Simulation summary

[HSE06] Ge₇Si₅ (Pm, #6), neutral antisite Si on the Ge sublattice (site 7 of 7), supercell of 24 atoms: calculated maximum bandgap in the neighbourhood of the Fermi energy = 1.077 eV, calculated E_gap (HOMO-LUMO) = 1.077 eV
[PBEsol] delafossite CuGaO2 (R-3m), Ru substituting for Ga, 14.3% Ru (remark: doubtful): calculated maximum bandgap in the neighbourhood of the Fermi energy = 0.357 eV; vs experiment: undoped CuGaO2 (R-3m): band gap = 2.55 eV (powder, optical absorption)
[HSE06] CuGaSiSe4 (I-4), neutral Cu vacancy, 35-atom cell: calculated maximum bandgap in the neighbourhood of the Fermi energy = 2.781 eV, calculated E_gap (HOMO-LUMO) = 0.000 eV
[GW (G0W0 from r2SCAN)] In₂CrMnO₆ (P1, #1), neutral vacancy on the O sublattice (site 2 of 6), supercell of 30 atoms: calculated maximum bandgap in the neighbourhood of the Fermi energy = 0.927 eV, calculated E_gap (HOMO-LUMO) = 0.927 eV